Computed values

Calculations on NbZrMo4 [F-43m, No. 216] with MACE-MPA-0 (machine-learned potential) yield a lowest optical phonon at the zone centre (negative if imaginary) of 116.0 cm⁻¹.
With GGA-PBEsol, we obtain for D1a WNi4 a volume of 11.3 Å³ per atom. When WNi4 (I4/m) is measured, the volume is 11.67 Å³/atom (diffraction).
With PET-OMat-S (machine-learned potential), we obtain for W2RuN [P-6m2, No. 187] (remark: without LO-TO splitting) a highest zone-center phonon frequency of 461 cm⁻¹.
With GGA-PBEsol, we obtain for InAl5N4P2 [R3, No. 146] a lowest optical phonon at the zone centre (negative if imaginary) of 119.9 cm⁻¹.